[DFT-PBE] manganese sulfide (I-4m2, no. 119), biaxial ε_∥ = -1.5%, (001) plane: V/N = 20.4 Å^3/atom; vs lab value: unstrained MnS (F-43m): volume = 21.95 Å³/atom (diffraction)
[MACE-MPA-0 (machine-learned potential)] Sn4Ge9Si3 (Cm), -1% biaxial strain in the (100) plane: V/N = 25.2 Å^3/atom